Calculated properties

C₄H₅NO₄S in P1̄, #2 ((100)-plane biaxial strain: -1%) was studied in rVV10, where its volume equals 10 Å³ per atom. Measurements on unstrained C4H5NO4S (P-1) find a volume of 10.29 Å³/atom (150 K, diffraction).
beta-ZrSi (-2% uniaxial strain parallel to [001]) was studied in r²SCAN, where its volume equals 17 Å³ per atom. In experiments on unstrained ZrSi (Cmcm), the volume is 17.49 Å³/atom (diffraction).
Ge1 Mo3 Nb3 Pb1 in R3, #146 (+1% uniaxial strain parallel to [0001]) was studied in PET-OMat-S (machine-learned potential), where its volume equals 17 Å³ per atom.
O3 Pb1 Sn1 in C2/m, #12 ((001)-plane biaxial strain: +1.5%) was studied in r2SCAN+rVV10, where its volume equals 16 Å³ per atom. In the lab, unstrained O3 Pb1 Sn1 (Fd-3m) shows a volume of 15.39 Å³/atom (diffraction).